Computed values

Compound	Space group	System	Method	Mean atomic volume [Å³/atom]	measured
purple plague (AuAl2)	-	-	r2SCAN meta-GGA	18	volume = 18.00 Å³/atom (diffraction)
zinc-blende ZnS	#216	-1% uniaxial strain along [111]	DFT-LDA	18	unstrained ZnS (F-43m): volume = 19.78 Å³/atom (diffraction)
LiTaO3	R-3c	+3% biaxial strain in the (0001) plane	PET-OMat-S+D3(BJ) (machine-learned potential)	11	unstrained LiTaO3 (R3c): volume = 10.57 Å³/atom (293 K, diffraction)
Pd3NiSi8	#47	-	DFT (PBEsol)	15	-